First-principles data

formula & space group & method & remark & heat of formation [eV atom⁻¹] & lab value \\
\hline
YNiGa$_{2}$Al$_{4}$ & P4/mmm & HSE06 & doubtful: it includes the strain energy of another functional's geometry & -0.55 & - \\
ZnAl2Se3Te & P1 & WC & doubtful: it includes the strain energy of another functional's geometry & -0.68 & - \\
Cu3Au-type Pt$_{3}$Sn & - & WC & - & -0.37 & formation enthalpy = -200 kJ/mol (give or take 0.022, at 298 K, by direct calorimetry) \\
Hf$_{2}$MoAg & P4/mmm & r²SCAN+SOC & - & -0.10 & - \\